DFT (PBEsol) predicts that cubic perovskite LaTiO3 (at 4 GPa) has a volume of 11.7 Å³ per atom. When LaTiO3 (Pm-3m) at ambient pressure is measured, the volume is 12.05 Å³/atom (diffraction).
DFT (PBEsol) gives alpha-quartz GeO2 in P3221 a lattice constant a of 4.987 Å, a lattice constant c of 5.691 Å, a density of 4.251 g/cm³, a mean distance to the nearest neighbour of 1.752 Å, a shortest distance from O to its first shell of neighbours of 1.752 Å and a longest distance from O to its first shell of neighbours of 1.758 Å. In experiments on GeO2 (P3221), a = 4.972, c = 5.648 Å (quartz type) and the density is 4.228 g/cm³ (α-quartz type, 298 K).
PET-OMAD-S (machine-learned potential) predicts that orthorhombic RhIrO4 in Cmmm (at 4 GPa) has a lowest optical phonon at the zone centre (negative if imaginary) of 115.3 cm⁻¹.
TPSS gives B1 ErAs (remark: not the ground state) a volume of 24.0 Å³ per atom. Measurements on ErAs (Fm-3m) find a volume of 23.54 Å³/atom (diffraction).
DFT (PBEsol) gives monoclinic W2MoTiSi5 in Cm a volume of 13.9 Å³ per atom.
DFT (PBEsol) gives Hf2GeSiTe2 in P-4m2 (remark: doubtful) a lattice constant c of 9.192 Å.
DFT-LDA gives orthorhombic TiSnS4 in Imma a volume of 20.4 Å³ per atom.
PET-OMAD-S (machine-learned potential) predicts that monoclinic NbMo3N4 in C2/m has a shear modulus (Hill average) of 205.3 GPa and a Young's modulus (Hill average) of 509.3 GPa.
DFT (PBE) gives Cd4SeTe3 in P3m1 (+2% biaxial strain in the (0001) plane, other dimensions held) (remark: doubtful: the gap is so narrow that the bands may be inverted) a hole mass (harmonic mean over directions) of 0.107 m_e.
r2SCAN meta-GGA gives cubic SnTe2 in Fd-3m ((001)-plane biaxial strain: -1.5%) a density of states within about 0.4 eV of the Fermi level of 0.544 states/eV per atom.
DFT (PBEsol) gives rhombohedral CdTiN2 in R-3m a volume of 11.2 Å³ per atom.
HSE06@PBE gives tetragonal Ba2AlTaO6 in P4/mmm (+2% biaxial strain in (001), no Poisson relaxation) a calculated smallest direct gap of 3.125 eV.
MACE-MPA-0 (machine-learned potential) predicts that In3Te2S in I4/mmm (at 3 GPa) has a volume of 27.0 Å³ per atom.
PET-OMAD-S (machine-learned potential) predicts that tetragonal TaNbSe8 in P422 ((001)-plane biaxial strain: +0.8%) has an energy relative to the unstrained cell of 1.066 meV/atom and a mean in-plane stress, positive in tension of 0.952 GPa.
DFT-LDA predicts that hexagonal WSeO6 in P6/mmm has a lattice constant a of 7.163 Å, a lattice constant c of 7.331 Å, a density of 5.487 g/cm³ and a mean distance to the nearest neighbour of 1.838 Å.
MACE-MPA-0 (machine-learned potential) predicts that tetragonal Ag2PbTiO4 in I-4m2 has a volume of 14.3 Å³ per atom.
PET-OMat-S (machine-learned potential) gives trigonal NbTaN2 in P-3m1 (in the HfTaN2 lattice) a lowest optical phonon at the zone centre (negative if imaginary) of 126.0 cm⁻¹.
PBE+D3(BJ) predicts that tetragonal Sb2Sr2CdFe2O8 in I4/mmm has a formation energy of -1.54 eV per atom.
revTPSS predicts that monoclinic SiSn in Cm ((001)-plane biaxial strain: +2%) (remark: doubtful) has a density of states within about 0.4 eV of the Fermi level of 0.426 states/eV per atom and an energy relative to the unstrained cell of 2.922 meV/atom.
spline MEAM (force field) gives open-framework Si (Si24) in Cmcm a volume of 21.0 Å³ per atom. When Si (Fd-3m) is measured, the volume is 20.02 Å³/atom (diffraction).
r2SCAN meta-GGA gives ZrFe6Ge6 in P6/mmm (no spin) (remark: doubtful) a density of states within about 0.4 eV of the Fermi level of 1.342 states/eV per atom.
PET-OMat-S (machine-learned potential) predicts that tetragonal SnGeTe2 in P4/mmm has a volume of 30.1 Å³ per atom.
B3LYP gives monoclinic ScCu2InO4 in C2/m ((001)-plane biaxial strain: -3%) a calculated band gap of 3.13 eV.
DFT (PBEsol) predicts that MoVN2 in Pmm2 has a density of states within about 0.2 eV of the Fermi level of 0.489 states/eV per atom and a mean Fermi velocity of 3.792 10⁵ m/s.
PBE+D4 predicts that orthorhombic AlB3P4 in Pmm2 has a volume of 16.9 Å³ per atom.
HSE06@PBE predicts that Rb3Sb in P63/mmc (on the lattice of K3Sb) has a calculated smallest direct gap of 1.001 eV. Measurements on Rb3Sb (cubic, Li3Bi type, Fm-3m) find a band gap of 1.0 eV (p-type).
revPBE gives H2TaNbO6 in R3 (remark: doubtful) a hole mass (harmonic mean over directions) of 0.935 m_e.
DFT (PBEsol) gives monoclinic In5AlN4As2 in Cm a lowest optical phonon at the zone centre (negative if imaginary) of 60.12 cm⁻¹.
AM05 predicts that cubic IrIn in Pm-3m has a volume of 16.5 Å³ per atom.
AM05 predicts that monoclinic SnReSe2Te2 in Pm (remark: doubtful: it includes the strain energy of another functional's geometry) has a formation energy of -0.04 eV per atom.
HSE06@PBE gives cubic CsRbPtCl6 in F-43m (at 1.5 GPa) a calculated band gap of 3.18 eV.
HSE06 hybrid DFT predicts that monoclinic SnHfSi2O8 in Pm (Pm chemical order, 44% hetero-pairs) (remark: doubtful: a label or description may not fit the structure that was computed) has a calculated band gap of 4.12 eV.